Computed values

| Crystal | Space group | Functional | Remark | Result | experimental value |
|---|---|---|---|---|---|
| Cs3BS2O | Pm | r2SCAN+D3(BJ) | doubtful: the cell and its end members may not have kept one structure | E_mix (ref. Cs3BO3 and Cs3BS3, both P63/m) 3.440 meV atom⁻¹ | - |
| K2SiH6 | P-3m1 | DFT (r2SCAN) | - | lowest optical phonon frequency at Γ (imaginary shown as negative) 112.4 1/cm; orientationally averaged electronic relative permittivity εr,∞ 3.036; directionally averaged long-wavelength refractive index 1.742; Δn (ne − no) -0.054 | - |
| CrB-type NbB | Cmcm | DFT (r2SCAN) | - | electron-phonon resistivity at 300 K 9.7 uOhm cm | resistivity 64.5 μΩ cm (293 K, compiled value from a 1956 measurement) |
| LaCu | P6_3/mmc | MS-PBEl | - | enthalpy of formation -0.07 eV atom⁻¹ | - |